DFT results

NaLuS2 (R-3m)
functional: PBEsol+D3
remark: without LO-TO splitting
highest phonon wavenumber at q = 0 (without LO–TO splitting): 293 1/cm

Cd1 Mn2 O6 Si1 (P-3m1, no. 164)
functional: MACE-MPA-0 (machine-learned potential)
remark: not the ground state; without LO-TO splitting
highest phonon wavenumber at q = 0 (without LO–TO splitting): 666 1/cm

TlNaTiF6 (F-43m)
functional: PBE
remark: without LO-TO splitting
highest phonon wavenumber at q = 0 (without LO–TO splitting): 575 1/cm

alpha-Mg3Sb2, -0.75% isotropic strain within the (0001) plane
functional: PBEsol
remark: without LO-TO splitting
highest phonon wavenumber at q = 0 (without LO–TO splitting): 248 1/cm

LuGaO3 (P3m1), -3.6% biaxial strain in the (0001) plane, other dimensions held
functional: PBEsol
remark: without LO-TO splitting
highest phonon wavenumber at q = 0 (without LO–TO splitting): 713 1/cm

Fe1 Se1 Te1 (Pmn2_1, no. 31), uniaxial [010] strain of -1.5%
functional: PET-OMat-S (machine-learned potential)
remark: without LO-TO splitting
highest phonon wavenumber at q = 0 (without LO–TO splitting): 278 1/cm

Ru1 Ta2 W1 (P4/mmm, no. 123), uniaxial [110] strain of -1.5%
functional: PBEsol
remark: without LO-TO splitting
highest phonon wavenumber at q = 0 (without LO–TO splitting): 208 1/cm

As1 S3 Tl3 (R3m, no. 160)
functional: PBEsol
remark: without LO-TO splitting
highest phonon wavenumber at q = 0 (without LO–TO splitting): 343 1/cm
measured: highest zone-centre phonon = 357 cm⁻¹ (powder, 77 K, infrared absorption)

Al1 N8 O6 Si6 Y3 (Cm, no. 8)
functional: MACE-MPA-0 (machine-learned potential)
remark: without LO-TO splitting
highest phonon wavenumber at q = 0 (without LO–TO splitting): 1083 1/cm

Hf1 Nb1 O8 Zr2 (I-42m, no. 121)
functional: MACE-MPA-0 (machine-learned potential)
remark: without LO-TO splitting
highest phonon wavenumber at q = 0 (without LO–TO splitting): 656 1/cm

delafossite CuInO2, -3% [0001] uniaxial strain, lateral dimensions fixed
functional: PBE
remark: without LO-TO splitting
highest phonon wavenumber at q = 0 (without LO–TO splitting): 676 1/cm
measured: unstrained CuInO2 (3-layer polytype, R-3m): highest zone-centre phonon = 678 cm⁻¹ (powder, Raman)

CaSrTi2O6 (Fm-3m)
functional: rigid-ion Morse (force field)
remark: without LO-TO splitting
highest phonon wavenumber at q = 0 (without LO–TO splitting): 899 1/cm

MgCdSSe (P3m1), +1.2% biaxial strain in the (10-10) plane
functional: PBE
remark: without LO-TO splitting
highest phonon wavenumber at q = 0 (without LO–TO splitting): 289 1/cm

Br1 Fe1 Ni1 P1, sheet, in-plane uniaxial ε = +0.8%, ⊥ shortest lattice translation
functional: PET-OMat-S (machine-learned potential)
remark: without LO-TO splitting
highest phonon wavenumber at q = 0 (without LO–TO splitting): 378 1/cm

Cu2 Pt1 (P-3m1, no. 164), +0.5% isotropic strain within the (0001) plane
functional: PBE
remark: without LO-TO splitting
highest phonon wavenumber at q = 0 (without LO–TO splitting): 234 1/cm

HfZrS2Se2 (P-3m1)
functional: PET-OMAD-S+D3(BJ) (machine-learned potential)
remark: without LO-TO splitting
highest phonon wavenumber at q = 0 (without LO–TO splitting): 316 1/cm

beta-MgCl2 (P-3m1), +1.5% biaxial strain in the (0001) plane
functional: r2SCAN+D3(BJ)
remark: without LO-TO splitting
highest phonon wavenumber at q = 0 (without LO–TO splitting): 338 1/cm

Al3PAsSb (Cm)
functional: PET-OMat-S (machine-learned potential)
remark: without LO-TO splitting
highest phonon wavenumber at q = 0 (without LO–TO splitting): 404 1/cm

Ge7 Si1 (Amm2, no. 38)
functional: GFN1-xTB (tight binding)
remark: without LO-TO splitting
highest phonon wavenumber at q = 0 (without LO–TO splitting): 310 1/cm

HfSeS (P-3m1), -1.5% biaxial strain in the (0001) plane
functional: PBE+D3(BJ)
remark: without LO-TO splitting
highest phonon wavenumber at q = 0 (without LO–TO splitting): 330 1/cm

Ca1 Cr1 O6 Y2 (R-3, no. 148)
functional: MACE-MPA-0 (machine-learned potential)
remark: without LO-TO splitting
highest phonon wavenumber at q = 0 (without LO–TO splitting): 614 1/cm

thortveitite (Sc2Si2O7) (C2/m, no. 12)
functional: PBE
remark: without LO-TO splitting
highest phonon wavenumber at q = 0 (without LO–TO splitting): 1111 1/cm

Ge1 O4 Si1 (I4_1md, no. 109), uniaxial [001] strain of -2%
functional: rigid-ion Morse (force field)
remark: without LO-TO splitting
highest phonon wavenumber at q = 0 (without LO–TO splitting): 1028 1/cm

In1 N2 Sc1 (P4/mmm, no. 123), +1.5% [001] uniaxial strain, lateral dimensions fixed
functional: PET-OMat-S+D3(BJ) (machine-learned potential)
remark: without LO-TO splitting
highest phonon wavenumber at q = 0 (without LO–TO splitting): 491 1/cm

Cl2 P2 Pt1 Ti1 (P2/m, no. 10)
functional: MACE-MPA-0 (machine-learned potential)
remark: without LO-TO splitting
highest phonon wavenumber at q = 0 (without LO–TO splitting): 331 1/cm

Te2 W1, sheet, both in-plane lattice constants changed by +0.8%
functional: CHGNet 0.3.0 (machine-learned potential)
remark: without LO-TO splitting
highest phonon wavenumber at q = 0 (without LO–TO splitting): 177 1/cm

Mg1 O1 (P4_2/mnm, no. 136), at the lattice parameters of ZnO
functional: PET-OMAD-S (machine-learned potential)
remark: without LO-TO splitting
highest phonon wavenumber at q = 0 (without LO–TO splitting): 602 1/cm
measured: unstrained Mg1 O1 (rocksalt, Fm-3m): highest zone-centre phonon = 396 cm⁻¹ (single crystal, 300 K, infrared spectroscopic ellipsometry)

Na2 O1 (Pn-3m, no. 224)
functional: PET-OMat-S (machine-learned potential)
remark: without LO-TO splitting
highest phonon wavenumber at q = 0 (without LO–TO splitting): 418 1/cm

Ge1 Si7 (Cm, no. 8), at 2 gigapascals
functional: r²SCAN
remark: without LO-TO splitting
highest phonon wavenumber at q = 0 (without LO–TO splitting): 521 1/cm

wurtzite GaAs
functional: LDA
remark: without LO-TO splitting
highest phonon wavenumber at q = 0 (without LO–TO splitting): 274 1/cm
measured: GaAs (P63mc): highest zone-centre phonon = 267 cm⁻¹ (nanostructure, Raman scattering at room temperature)

Ge1 Si3 (P3m1, no. 156), (0001)-plane biaxial strain: +3%, cell clamped out of plane
functional: CHGNet 0.3.0 (machine-learned potential)
remark: without LO-TO splitting
highest phonon wavenumber at q = 0 (without LO–TO splitting): 333 1/cm
measured: Si0.75Ge0.25 (diamond-type random alloy, Fd-3m): highest zone-centre phonon = 502 cm⁻¹ (film, 300 K, Raman scattering)

N2 Ti1 W1 (P-6m2, no. 187), at 4 gigapascals
functional: r²SCAN
remark: without LO-TO splitting
highest phonon wavenumber at q = 0 (without LO–TO splitting): 635 1/cm